Calculated properties

DFT (r2SCAN) run on CsFe2As2 [I4/mmm] finished: net magnetic moment = 0.6 μB per atom
HSE12 run on magnesium manganese fluoride MgMnF6 [Fm-3m], UUDD spin arrangement finished: net magnetic moment = 0.0 μB per atom
r²SCAN+rVV10 run on intermetallic Mo3Co4Sn2 [P-3m1] finished: net magnetic moment = 0.8 μB per atom
WC run on manganese nitride MnN [I4/mmm] finished: net magnetic moment = 0.0 μB per atom
DFT (r2SCAN) run on vanadium tin oxide V2SnO6 [P-31m], AFM, alternating (0001) planes finished: net magnetic moment = 0.0 μB per atom
GAM run on FeVSb2O8F2 [P-1], at the lattice parameters of FeVP2O8F2 finished: net magnetic moment = 0.3 μB per atom
PBEsol+SOC run on rubidium manganese antimonide RbMnSb [P4/nmm], at the lattice parameters of RbMnBi finished: net magnetic moment = 1.4 μB per atom
DFT (LDA) run on MnFeGe2 [P4/mmm] finished: net magnetic moment = 0.2 μB per atom
DFT (LDA) run on MoSbF6 [R-3] finished: net magnetic moment = 0.4 μB per atom
PBEsol+SOC run on CoPt7 [Fm-3m] finished: net magnetic moment = 0.4 μB per atom
DFT (r2SCAN) run on intermetallic RhNi3Ag2 [Amm2] finished: net magnetic moment = 0.5 μB per atom
DFT-PBEsol run on NpGa3 [P4/mmm], +1.5% uniaxial strain along [110] (remark: not the ground state) finished: net magnetic moment = 0.0 μB per atom
PBEsol+SOC run on fct CoPt, (001) biaxial strain, ε = -1.5% finished: net magnetic moment = 1.0 μB per atom [lab value: unstrained CoPt (P4/mmm): net moment 1.2 μB/atom]
AM05 run on intermetallic Co2IrNi3Ga2 [P-4m2], (001) biaxial strain, ε = -0.75% finished: net magnetic moment = 0.5 μB per atom
DFT (r2SCAN) run on lutetium manganese iridium arsenide Lu2MnIr4As3 [P-4m2], at the lattice parameters of La2MnIr4As3 finished: net magnetic moment = 0.4 μB per atom
DFT (r2SCAN) run on americium chloride AmCl3 [P6_3/m] finished: net magnetic moment = 1.5 μB per atom
PBEsol+SOC run on intermetallic Ir2CoAl4 [P4/mmm], at the lattice parameters of Cu2CoAl4 finished: net magnetic moment = 0.0 μB per atom
SCAN+rVV10 run on FePt6Ni [P4/mmm] finished: net magnetic moment = 0.7 μB per atom
MS0 run on manganese tin selenide Mn3Sn2Se2 [R-3m], AFM, alternating (0001) planes finished: net magnetic moment = 0.0 μB per atom
DFT-PBEsol run on zirconium molybdenum chromium nitride ZrMo2CrN4 [P3m1] finished: net magnetic moment = 0.2 μB per atom
optB88-vdW run on intermetallic MnCo3Ga2 [P-3m1], at 3 GPa finished: net magnetic moment = 0.7 μB per atom
LAK run on intermetallic VFe3 [Pm-3n] (remark: doubtful) finished: net magnetic moment = 1.4 μB per atom
BLYP run on V2FePt9 [P4/mmm] finished: net magnetic moment = 0.5 μB per atom
hybrid DFT (HSE06) run on MnCr2PbSe6 [R3] finished: net magnetic moment = 0.9 μB per atom
DFT (r2SCAN) run on chromium vanadium molybdenum oxide CrV2MoO6 [R3], (0001) biaxial strain, ε = -1.6% (remark: doubtful) finished: net magnetic moment = 0.1 μB per atom
LDA (VWN) run on intermetallic Fe2RuNi2Cu [C2], two-up, one-down spin sequence finished: net magnetic moment = 0.2 μB per atom
DFT-PBEsol run on intermetallic CoPd [R-3m], at 10 GPa finished: net magnetic moment = 1.0 μB per atom [lab value: CoPd (Fm-3m) at ambient pressure: saturation moment per atom 1.16 μB (extrapolated to 0 K and infinite field, magnetic induction)]
DFT (r2SCAN) run on Fe6NO [R-3] finished: net magnetic moment = 2.2 μB per atom
TM run on corundum-type V2O3, +3% strain applied along the [11-20] axis finished: net magnetic moment = 0.8 μB per atom
DFT (r2SCAN) run on Zr2TaMn3 [P4/mmm] (remark: doubtful: the cells may be in different spin or electronic states, so their differences needn't come from the stated change) finished: net magnetic moment = 0.9 μB per atom
hybrid DFT (HSE06) run on Pd4Co4Si3Ge [Pm] finished: net magnetic moment = 0.5 μB per atom
PBEsol+SOC run on intermetallic Ni7Zn [Fm-3m] (remark: doubtful) finished: net magnetic moment = 0.4 μB per atom